Zr4AuIn3 (space group P4/mmm)
functional: HSE
formation energy: -0.44 eV per atom

LaNi2Ga2 (space group I4/mmm)
functional: HSE
remark: without LO-TO splitting
highest zone-center phonon frequency: 240 cm⁻¹

Al3PSb2 (space group P3m1), in the Ga3PSb2 lattice
functional: HSE
theoretical band gap: 1.02 eV

Hf2Ta3VC6 (space group P-3m1)
functional: SCAN
density of states within about 0.4 eV of the Fermi level: 0.309 states/eV per atom

Pd6Ge2Si (space group P-62m)
functional: GGA-PBEsol
elastic constant C33: 197.7 GPa
elastic constant C44: 92.84 GPa
Poisson's ratio (Hill average): 0.367
longitudinal speed of sound in a polycrystal: 5.008 km/s
transverse speed of sound in a polycrystal: 2.295 km/s
elastic Debye temperature: 316.4 K

ordered Cd0.25Zn0.75S0.75Te0.25 (space group Cm), [100] axis strained by +3%, remaining dimensions unchanged
functional: r²SCAN
remark: without LO-TO splitting
highest zone-center phonon frequency: 290 cm⁻¹

LiNbO3-type zinc metagermanate, -2% [11-20] uniaxial strain
functional: GGA-PBEsol
static dielectric constant: 18.3

Nb3Au2 (space group I4/mmm), [100] axis strained by +3%, remaining dimensions unchanged
functional: r²SCAN
remark: without LO-TO splitting
highest zone-center phonon frequency: 238 cm⁻¹

Y6BiO12 (space group R-3), -0.8% [0001] uniaxial strain
functional: r²SCAN
mean transverse strain: 0.210 %

half-Heusler CuMgSb
functional: r²SCAN
highest zone-centre vibration of the computed cell: 231.3 cm⁻¹

TaCoPtZn (space group I-4m2)
functional: PBEsol+DMFT
largest lasting moment of a d shell in the paramagnet: 0.183 μB
largest instantaneous moment of a d shell: 1.425 μB
mass enhancement of the quasiparticles: 1.196

Hf2Ti3NbN6 (space group P-3m1)
functional: r²SCAN
volume: 10.4 Å³ per atom

Al2BP2As (space group P3m1), +1% biaxial strain in the (0001) plane, other dimensions held
functional: B3LYP
theoretical smallest direct gap: 2.486 eV

AuCuBr6 (space group R-3)
functional: SG4
formation energy: -0.15 eV per atom

MnFeNiGa (space group F-43m), under 2.5 GPa
functional: DFT-LDA
net magnetic moment: 1.00 μB per atom
observed: MnFeNiGa (F-43m) at ambient pressure: saturation moment per atom = 0.8625 μB (5 K, SQUID magnetometry)

Al2O3 (space group Pnnm)
functional: PBEsol+D3
theoretical band gap: 3.43 eV
observed: Al2O3 (phase not stated): band gap = 9.0 eV

AgHgInSe3 (space group Cm)
functional: r²SCAN
volume: 28.6 Å³ per atom

TiNbNi2Zn2 (space group P-3m1), [1-100] axis strained by +2%, remaining dimensions unchanged
functional: GGA-PBEsol
theoretical band gap: 0.00 eV

Co2Fe3 (space group C2/m), (001) biaxial strain, ε_∥ = +2.4%, ε_⊥ = 0
functional: HSE
density of states within about 0.2 eV of the Fermi level: 0.260 states/eV per atom
spin polarisation near the Fermi level: -9.47 %
largest spin moment on one atom: 3.157 μB
energy relative to the unstrained cell: 16.19 meV/atom
mean in-plane stress, positive in tension: 8.465 GPa

CoMoN2 (space group P63/mmc), on the lattice of CdMoN2
functional: r²SCAN
mean distance to the nearest neighbour: 2.211 Å
mean distance from the Co site to its 6 nearest neighbours: 2.368 Å

Sn2O (space group P-3m1)
functional: HSE
volume: 19.3 Å³ per atom

Sc2GeSe (space group R-3m)
functional: PET-MAD-S 1.6 (machine-learned potential)
formation energy: -1.42 eV per atom

MgSiAs2 (magnesium silicon arsenide) (space group Cm)
functional: GGA-PBEsol
shear modulus (Hill average): 24.62 GPa
Young's modulus (Hill average): 65.00 GPa
Poisson's ratio (Hill average): 0.320
longitudinal speed of sound in a polycrystal: 5.096 km/s
transverse speed of sound in a polycrystal: 2.621 km/s
elastic Debye temperature: 305.4 K

KNbS2 (space group P-6m2)
functional: GGA-PBEsol
remark: without LO-TO splitting
highest zone-center phonon frequency: 412 cm⁻¹